DFT results

β-silicon nitride; PBE+D3(BJ); volume: 10.5 Å3/atom; vs measured: volume 10.39 Å³/atom (150 K, diffraction)
NiAl3 (space group I4/mmm); PET-MAD-S 1.6 (machine-learned potential); volume: 13.7 Å3/atom